Simulation summary

We ran DFT-PBE on PtCdAl₂ [No. 164] and found that its calculated energy band gap is 0.0 eV.

We ran DFT-PBEsol on CaTiAsCl [No. 25] and found that its average volume per atom is 23 Å³/atom.

We ran DFT-PBEsol on Ta₂I [No. 12] and found that its ΔEf is 0.4 eV atom⁻¹.

When AgHgAsS₃ [No. 9] is calculated with HSE06@PBE, the calculated Eg (direct) is 2.216 eV. When it is measured, the band gap is 1.9 eV (powder).